DFT results

| Compound | Symmetry | System | Functional | Result | experiment |
|---|---|---|---|---|---|
| orthorhombic GeS | Pnma | - | AMSET without the carriers' screening of phonons (r²SCAN's bands fitted to HSE06's, with spin-orbit coupling) | AMSET electron drift mobility at T = 600 K 32 cm² V⁻¹ s⁻¹; peak n-type thermoelectric power factor S²σ at 600 K from AMSET 30.9 μW/(cm K²); thermoelectric power from AMSET for 10¹⁹ electrons/cm³ at 600 K -435 μV K⁻¹; peak dimensionless figure of merit for electron carriers at 600 K with an assumed phonon thermal conductivity κph 1.06; AMSET electron mobility along the second-best axis at 600 K 25 cm² V⁻¹ s⁻¹; Fröhlich scattering rate for electrons in the pristine material at 600 K 106.9 per ps | - |
| Ga2GeSe | I-42d | temperature: 300 | DFT-HSE06 | lattice thermal conductivity along the most conductive direction at 300 K from the Boltzmann transport equation with HSE06 9.10 W/(m K); mean phonon thermal conductivity κph at 300 K for isotopically pure material (Boltzmann transport, HSE06) 9.21 W/(m K); relative weight of the four-phonon channel in the scattering of phonons that carry heat, from HSE06-based Boltzmann transport at 300 K 10.0 %; thermal-conductivity-weighted median phonon mean free path at 300 K from HSE06 BTE calculations 85.0 nm; lattice thermal conductivity κa at 300 K (Boltzmann transport, HSE06 hybrid functional) 9.10 W/(m K); κL along b at 300 K (BTE, HSE06) 9.10 W/(m K) | - |
| Cu2HgSiS4 | I-42m | - | DFT-r2SCAN | mass density 5.23 g/cm^3; formation energy ΔEcp relative to the most competing phases -2 meV per atom; cohesive energy per atom 3.59 eV/atom | Cu2HgSiS4 (wurtz-stannite, Pmn21): density = 5.218 g/cm³ (300 K, X-ray) |
| Mg4CdSe5 | Cmc21 | temperature: 900, bands: hse06, carriers: electrons, doping: 19 | phonons at Γ and the response to a field (r²SCAN) | relative permittivity εr (static, AMSET input) 7.2; effective PO phonon energy ħω_PO 35 meV | - |
| BaMg5Au3 | Cmcm | (131) surface | DFT-r2SCAN | surface formation energy 0.8 J/m^2 | - |
| V7Ge | Pm-3 | - | Meep, on r²SCAN | wire-grid polarizer extinction ratio at 248 nm 29.5 dB; pass-axis transmittance of the wire grid at 248 nm 54 % | - |
| Cu2CdSiTe2Se2 | C2 | temperature: 300, bands: hse06, carriers: holes, doping: 19 | phonons at Γ and the response to a field (r²SCAN) | relative permittivity εr (static, AMSET input) 12.1; effective PO phonon energy ħω_PO 21 meV | - |
| NbBr2Cl2 | Immm | (011) surface | r²SCAN+rVV10 | surface formation energy 0.1 J/m^2 | - |
| alpha-V2O5 | Pmmn | - | DFT-r2SCAN | volume 13 A^3/atom | volume = 12.80 Å³/atom (292 K, diffraction) |
| wurtzite gallium(III) nitride | P63mc | - | DFT-HSE06 | E_form -0.6 eV/atom | formation enthalpy = -130 kJ/mol, or -0.67 eV per atom (a quantity whose measured values have been debated) |
| Cu2SiTe3 | Cc | - | r²SCAN, of the electrons alone, at long wavelengths | birefringence 0.378; RI 3.798 | - |
| ZnSnSbP | I212121 | temperature: 300 | r²SCAN+rVV10 | κL along the highest-κ direction at 300 K (r2SCAN, BTE) 14.45 W/(m K); isotopically pure average lattice thermal conductivity at 300 K (r2SCAN, BTE) 13.41 W/(m K); proportion of heat-carrying phonon scattering due to four-phonon interactions in an r2SCAN BTE calculation at 300 K 13.0 %; r2SCAN BTE mean free path Λ50 at 50% thermal conductivity accumulation at 300 K 189.7 nm; lattice contribution to the thermal conductivity along a at 300 K (Boltzmann transport, r2SCAN functional) 13.28 W/(m K); lattice thermal conductivity along the b axis at 300 K (BTE, r2SCAN) 14.45 W/(m K) | - |
| layered perovskite Sr2MoO4 | I4/mmm | - | DFT-r2SCAN | E_form -2.7 eV/atom | - |
| CuIn2PS2 | I-4m2 | - | DFT-HSE06 | lattice thermal conductivity κa at 300 K (Boltzmann transport, HSE06 hybrid functional) 8.94 W/(m K); κL along b at 300 K (BTE, HSE06) 8.94 W/(m K); κL,c (300 K, BTE, HSE06) 7.30 W/(m K); thermal-conductivity-weighted median phonon mean free path at 300 K from HSE06 BTE calculations 228.6 nm; mean phonon thermal conductivity κph at 300 K for isotopically pure material (Boltzmann transport, HSE06) 8.42 W/(m K); relative weight of the four-phonon channel in the scattering of phonons that carry heat, from HSE06-based Boltzmann transport at 300 K 20.3 % | - |
| Tl5Cd2Te5 | C2/m | - | G₀W₀@r²SCAN | reduction in band dispersion at EF by G₀W₀ corrections to r²SCAN -2 %; r2SCAN+G0W0 occupied QP bandwidth 6.74 eV; G0W0 quasiparticle weight at the Fermi level (r2SCAN starting point) 0.693 | - |
| HfSnO4 | P2/c | - | DFT-HSE06 | calculated band gap Eg 5.2 eV | - |